First-principles data

[r2SCAN] hexagonal HfB2: V/N = 9.9 Å³ per atom; vs expt.: volume = 9.90 Å³/atom (diffraction)
[r2SCAN] KMgZnBO3Br2 [R3]: V/N = 22.8 Å³ per atom
[r2SCAN+rVV10] SrNi2Al9 [P6/mmm]: V/N = 17.4 Å³ per atom
[vdW-DF] Na2PtO2 [P-3m1]: V/N = 17.3 Å³ per atom; vs expt.: Na2PtO2 (Immm): volume = 13.71 Å³/atom (diffraction)
[r2SCAN] wurtzite AlSb [P6_3mc], -1.5% biaxial strain in the (0001) plane: V/N = 28.9 Å³ per atom; vs expt.: unstrained AlSb (F-43m): volume = 28.86 Å³/atom (diffraction)
[r2SCAN+SOC] NbCuAl [P4/nmm]: V/N = 15.3 Å³ per atom
[r2SCAN] MnFe3Au2C2 [Pm]: V/N = 11.7 Å³ per atom
[r2SCAN] ordered CdS0.2Se0.4Te0.4 [R3m]: V/N = 24.4 Å³ per atom
[rVV10] Bi4S4I3Cl [Cm]: V/N = 32.5 Å³ per atom
[rev-vdW-DF2] Ca2SCl2 [R-3m]: V/N = 25.6 Å³ per atom
[LDA] C2HgN2S2 [C2/m], at 2 GPa: V/N = 16.2 Å³ per atom; vs expt.: C2HgN2S2 (C2/m) at ambient pressure: volume = 20.12 Å³/atom (diffraction)
[GFN1-xTB (tight binding)] wurtzite SiGe [P63mc], at 2 GPa: V/N = 22.6 Å³ per atom